First-principles data

compound  symmetry  system  functional  volume per atom [Å3/atom]  lab value
ZnGeP2  Aem2  -  r2SCAN  20.0  ZnGeP2 (I-42d): volume 20.05 Å³/atom (diffraction)
monoclinic Lu₂W₂C₃  C2/m  -  r2SCAN  14.1  -
monoclinic CaSeF₆  C2/m  -  r2SCAN  16.7  -
Ni6N  P-31m  -  MACE-MPA-0 (machine-learned potential)  10.1  -
tetragonal Rh₂ZnCoBi₈  I4/mmm  -  PBEsol  24.7  -
tetragonal LaGaO  P4/nmm  -  PBEsol  21.3  -
anti-rutile dititanium nitride  -  uniaxial strain ∥ [001]: -3%  r2SCAN+D3(BJ)  11.9  unstrained Ti2N (P42/mnm): volume 12.37 Å³/atom (diffraction)
tetragonal GaS (gallium(II) sulfide)  I4/mmm  -  WC  17.5  GaS (P63/mmc): volume 21.57 Å³/atom (diffraction)